Task: estimate the r²SCAN result for rhombohedral F₆FeSn (R3̄).
Answer: largest atomic spin magnetic moment 3.627 Bohr magnetons

Task: estimate the r²SCAN result for triclinic Cl₆FeIn (P1̄) (remark: doubtful: the result may have an error that comes from the set-up or the analysis).
Answer: largest atomic spin magnetic moment 4.020 Bohr magnetons

Q: What does PBEsol+SOC give for rhombohedral FeLiO₆Sn₂ (R3) (remark: not the ground state)?
A: The largest atomic spin magnetic moment is 3.993 Bohr magnetons and the largest single-atom μ_orb (magnitude) is 0.018 Bohr magnetons.

Task: estimate the v2-sregTM result for monoclinic AlCsCuF₆ (C2).
Answer: largest atomic spin magnetic moment 0.764 Bohr magnetons

Q: What does r²SCAN give for Na2MnSnSTe3 (Cm)?
A: The largest atomic spin magnetic moment is 4.354 Bohr magnetons.

Q: What does HSE06 give for rhombohedral F₆FrOs (R3̄m) (+2% biaxial strain parallel to (101̄0))?
A: The largest atomic spin magnetic moment is 1.728 Bohr magnetons, the energy difference ΔE with respect to the unstrained lattice is 0.984 meV/atom and the average in-plane stress (σxx + σyy)/2 (tensile > 0) is 0.365 GPa.

Q: What does r²SCAN+rVV10 give for hexagonal Cd₂MnS₃ (P6₃mc) (+3% biaxial strain parallel to (112̄0)) (remark: not the ground state)?
A: The largest atomic spin magnetic moment is 4.494 Bohr magnetons.

Task: estimate the PBEsol+U result for wolframite-type MoNiO₄ ((001) biaxial strain, ε∥ = -3%, ε⊥ = 0) (remark: not the ground state).
Answer: largest atomic spin magnetic moment 1.659 Bohr magnetons
Experimentally, unstrained MoNiO4 (C2/m) has an ordered moment of 1.45 μB (for Ni, 1.5 K, neutron powder diffraction).

Q: What does r²SCAN give for Ba2CrSbO6 (Fm-3m) (+0.75% biaxial strain in the (111) plane)?
A: The largest atomic spin magnetic moment is 2.589 Bohr magnetons, the energy difference ΔE with respect to the unstrained lattice is 1.632 meV/atom and the average in-plane stress (σxx + σyy)/2 (tensile > 0) is 2.620 GPa.

Task: estimate the optB88-vdW result for monoclinic MnPbSr₂Te₄ (P2/m).
Answer: largest atomic spin magnetic moment 4.325 Bohr magnetons

Q: What does GGA-PBEsol give for Cu2NiSiO4 (P2/m) (+0.8% uniaxial strain along [001])?
A: The largest atomic spin magnetic moment is 1.511 Bohr magnetons, the energy difference ΔE with respect to the unstrained lattice is 0.549 meV/atom and the uniaxial stress (+ tensile, − compressive) is 2.232 GPa.

Task: estimate the SCAN+rVV10 result for cubic Mg₃NiO₄ (Pm3̄m) (-3% strain applied along the [110] axis).
Answer: largest atomic spin magnetic moment 1.553 Bohr magnetons

Task: estimate the B3LYP result for CaMnS2O8 (C2/m) (on the lattice of CaCoS2O8).
Answer: largest atomic spin magnetic moment 4.403 Bohr magnetons

Q: What does rVV10 give for monoclinic Cl₄MoOTl (C2)?
A: The largest atomic spin magnetic moment is 0.457 Bohr magnetons.

Q: What does rVV10 give for CuSeO3 (P-1) (at 2 GPa) (remark: not the ground state)?
A: The largest atomic spin magnetic moment is 0.599 Bohr magnetons.
Measurements on CuSeO3 (monoclinic, P21/c) at ambient pressure find an ordered moment of 0.73 μB (for Cu, 1.5 K, neutron diffraction).

Q: What does HSE06 give for stannite Cu₂MnSe₄Sn (I4̄2m) ((001) biaxial strain, ε∥ = +2%, ε⊥ = 0)?
A: The largest atomic spin magnetic moment is 4.590 Bohr magnetons, the energy difference ΔE with respect to the unstrained lattice is 7.108 meV/atom and the average in-plane stress (σxx + σyy)/2 (tensile > 0) is 2.263 GPa.